First-principles data

Crystal	Symmetry	Case	experiment	Functional	Result
Re4Se5Te3	P3m1	-	-	r2SCAN+D3(BJ)	ρ_calc 9.298 g/cm^3; average nearest-neighbor distance ⟨dNN⟩ 2.556 Å; lattice parameter along the a axis 3.501 Å; lattice parameter c 25.62 Å; average Re-site bond length (6 nearest neighbors) 2.577 Å
hcp nickel	-	under uniaxial strain of +3% in the [0001] direction, other dimensions fixed	unstrained Ni (Fm-3m): ordered moment = 0.6 μB (for Ni, reduced to saturation at 0 K)	LDA	near-Fermi-level density of states (DOS, window half-width ≈ 0.2 eV) 1.988 states/eV per atom; mean Fermi speed 2.181 10⁵ m/s; spin polarization near the Fermi level -81.74 %; largest local magnetic moment (spin contribution) 0.625 μ_B
chalcopyrite lithium gallium diselenide	-	-	band gap = 3.4 eV (powder, optical band gap)	HSE12	calculated band-gap energy 3.51 eV
SrZnTi2N4	P4mm	-	-	HSE	volume 13.3 Å^3/atom
Ga5Al3As8	R3m	+1% axial strain in the [11-20] direction	-	r²SCAN	lattice parameter c 78.42 Å; ρ_calc 4.659 g/cm^3; average nearest-neighbor distance ⟨dNN⟩ 2.455 Å; minimum distance from As to its nearest neighbors 2.452 Å; longest As bond length in the first coordination shell 2.468 Å; average lateral strain -0.230 %
HfZrVSe6	R3	in the unit cell of HfZrTaSe6	-	r2SCAN+D3(BJ)	calculated band-gap energy 0.00 eV
YNbSe4	I4_1/a	under 2 GPa	-	GGA-PBEsol	volume 24.5 Å^3/atom
Ba2HgMoO6	I4/m	-	-	GGA-PBEsol	formation enthalpy -2.20 eV atom⁻¹
AgAuB2O4	C2	-	-	DD-PBE0	calculated lowest direct band-gap energy E_dir 4.236 eV
orthorhombic MnCoSi	Pnma	-1% uniaxial strain along [010]	unstrained MnCoSi (Pnma): volume = 12.34 Å³/atom (diffraction)	GGA-PBEsol	volume 11.4 Å^3/atom
Bi2TeO6	Aea2	biaxial ε∥ = -1.5%, (001) plane	-	r²SCAN	volume 13.2 Å^3/atom
K2Li2TiSe4	C222	-	-	r²SCAN	formation enthalpy -1.47 eV atom⁻¹